Calculated properties

WSTe (R3m, no. 160), -0.5% (0001) biaxial strain
functional: r2SCAN+rVV10
average volume per atom: 21.4 A^3/atom

AgTiHf (I4mm, no. 107), -0.5% (100) biaxial strain
functional: PET-MAD-S 1.6 (machine-learned potential)
average volume per atom: 18.7 A^3/atom

Ag
functional: r2SCAN
average volume per atom: 17.3 A^3/atom
experiment: volume = 17.06 Å³/atom (diffraction)

Bi₂Te₃ (R-3m, no. 166), -0.8% (0001) biaxial strain
functional: r2SCAN+D3(BJ)-ATM+SOC
average volume per atom: 34.7 A^3/atom
experiment: unstrained Bi2Te3 (R-3m): volume = 33.87 Å³/atom (diffraction)

Fe₂S₃ (R-3c, no. 167)
functional: PBEsol
average volume per atom: 13.1 A^3/atom

CoNiGeO4 (C2/m)
functional: PBE+U
average volume per atom: 10.6 A^3/atom

Ca₅Cl₂Br₈ (P4/n, no. 85)
functional: PBEsol
average volume per atom: 26.5 A^3/atom

cubic BaZrO3 (Pm-3m), at 8 GPa, started as R3m
functional: rigid-ion Morse (force field)
average volume per atom: 14.2 A^3/atom
experiment: BaZrO3 (Pm-3m) at ambient pressure: volume = 14.73 Å³/atom (diffraction)